## cobalt indium manganese oxide CoIn2MnO6 (P21/c, monoclinic)
PBE+U results
largest local spin magnetic moment μ_spin: 3.310 μ_B

## FeNi3Ge2O8 (P21/c, monoclinic)
PBE+U results
largest local spin magnetic moment μ_spin: 3.740 μ_B

## O3-type sodium chromium disulfide
hybrid DFT (HSE06) results
largest local spin magnetic moment μ_spin: 2.836 μ_B
measured: ordered moment 3 μB (O3-type layered, rhombohedral, for Cr, quoted experimental value)

## MnSb2F12, isolated sheet, +1.5% in-plane uniaxial strain perpendicular to the shortest lattice vector
HSE03 results
largest local spin magnetic moment μ_spin: 4.291 μ_B

## europium cobalt silicide EuCo2Si2 (I4/mmm, tetragonal), biaxially strained by -3% in the (001) plane
DFT (PBE) results
largest local spin magnetic moment μ_spin: 6.410 μ_B
ΔE vs. the undeformed cell: 21.18 meV atom⁻¹
avg. in-plane stress (+ = tension): -7.401 GPa

## lithium bismuth iron oxide Li3BiFe2O6 (C2/m, monoclinic)
PBE+U results
largest local spin magnetic moment μ_spin: 4.250 μ_B

## inverse trirutile Mn2TeO6 (P42/mnm, tetragonal), -1% axial strain in the [110] direction
DFT (PBEsol) results
largest local spin magnetic moment μ_spin: 2.902 μ_B
ΔE vs. the undeformed cell: 1.198 meV atom⁻¹
uniaxial stress σ (positive in tension): -3.310 GPa

## MnFeO3 (R3c)
DFT (PBEsol) results
remark: not the ground state
largest local spin magnetic moment μ_spin: 3.730 μ_B

## RuFeP6O18 (P-1)
DFT (r2SCAN) results
largest local spin magnetic moment μ_spin: 4.240 μ_B

## K2CuFeCl6 (P4/mmm)
DFT (PBE) results
remark: doubtful
largest local spin magnetic moment μ_spin: 3.665 μ_B

## sodium chromium nickel oxide Na6Cr6NiO14 (R-3, rhombohedral)
DFT (r2SCAN) results
largest local spin magnetic moment μ_spin: 2.710 μ_B

## BaSrMnWO6 (F-43m, cubic), at 8 GPa
DFT (PBEsol) results
remark: doubtful: the k-mesh, or the interpolation on it, may be too coarse
largest local spin magnetic moment μ_spin: 2.937 μ_B

## MnCoOS (Cm, monoclinic), +2% strain along the [010] axis, no transverse cell relaxation
PBE+D2 results
largest local spin magnetic moment μ_spin: 3.651 μ_B

## manganese molybdenum nitride MnMoN2 (P63/mmc, hexagonal)
hybrid DFT (HSE06) results
largest local spin magnetic moment μ_spin: 2.891 μ_B

## strontium magnesium nickel oxide SrMg3Ni2O6 (Cm, monoclinic)
PBE+U results
largest local spin magnetic moment μ_spin: 1.760 μ_B

## CuH4CoO4 (P-1)
LDA+U results
largest local spin magnetic moment μ_spin: 2.770 μ_B

## SrTlCr2F11 (I4/m)
PBE+U results
largest local spin magnetic moment μ_spin: 2.930 μ_B

## SrPbCrNbO6 (F-43m)
DFT (PBEsol) results
largest local spin magnetic moment μ_spin: 2.510 μ_B

## zinc nickel oxide ZnNi3O4 (R-3m, rhombohedral)
PBEsol+U results
largest local spin magnetic moment μ_spin: 1.704 μ_B

## tetragonal spinel manganese(II,III) oxide
DFT (r2SCAN) results
remark: not the ground state
largest local spin magnetic moment μ_spin: 3.966 μ_B
measured: ordered moment 3.25 μB (hausmannite, for Mn, 4.7 K, octahedral B' site)

## cadmium chromium sulfide thiospinel, opposite spins on successive (001) layers
DFT (PBE) results
largest local spin magnetic moment μ_spin: 2.655 μ_B
energy relative to the FM-initialized state: 44.89 meV per Cr atom
measured: CdCr2S4 (normal cubic spinel, Fd-3m): ordered moment 3 μB (single crystal, for Cr, 2 K, SQUID magnetometry)

## cadmium manganese oxide Cd2Mn3O8 (C2/m, monoclinic), biaxially strained by -1.5% in the (010) plane
DFT-LDA results
largest local spin magnetic moment μ_spin: 2.671 μ_B
ΔE vs. the undeformed cell: 4.964 meV atom⁻¹
avg. in-plane stress (+ = tension): -4.761 GPa

## VBrCl (Cm, monoclinic), at 1 GPa
DFT-LDA results
largest local spin magnetic moment μ_spin: 2.482 μ_B

## SrLaFe2O5 (Pmc21)
PBE+U results
largest local spin magnetic moment μ_spin: 4.200 μ_B